{"compound": "monoclinic ordered Si0.5Ge0.5", "space_group": "P21, no. 4", "method": "HSE06", "theoretical band gap Eg [eV]": 0.87, "measured": "Si0.5Ge0.5 (alloy, amorphous): optical gap = 1.43 eV (film, hydrogenated a-Si,Ge:H, about 50 at.% Ge, magnetron sputtered, Tauc plot)"}
{"compound": "(001) rock-salt InP surface", "space_group": "Fm-3m, no. 225", "system": "8.3-Å-thick slab", "method": "LDA", "theoretical band gap Eg [eV]": 0.00, "measured": "bulk InP (phase not stated): band gap = 1.4 eV (at 0 or 4 K)"}
{"compound": "(10-10) trigonal Sc2GaN3 surface", "space_group": "P-3m1, no. 164", "system": "8.2-Å-thick slab", "method": "LDA", "theoretical band gap Eg [eV]": 0.76}
{"compound": "chalcopyrite MgSiP2", "space_group": "I-42d", "system": "(110) surface, 12.2 Å film", "method": "HSE06@PBE", "theoretical band gap Eg [eV]": 1.90, "measured": "bulk MgSiP2 (chalcopyrite, I-42d): band gap = 2.34 eV (UV-vis-NIR transmittance)"}
{"compound": "Hg2Zn3TeS2Se2", "space_group": "Pm", "method": "PBE", "theoretical band gap Eg [eV]": 0.00}
{"compound": "MoTe2", "system": "sheet", "method": "r²SCAN", "theoretical band gap Eg [eV]": 0.00}
{"compound": "MoO2", "system": "sheet", "method": "PBE", "theoretical band gap Eg [eV]": 0.99}
{"compound": "tetragonal Cs2SnPbF6", "space_group": "P4/mmm, no. 123", "method": "HSE06@PBE", "theoretical band gap Eg [eV]": 2.76}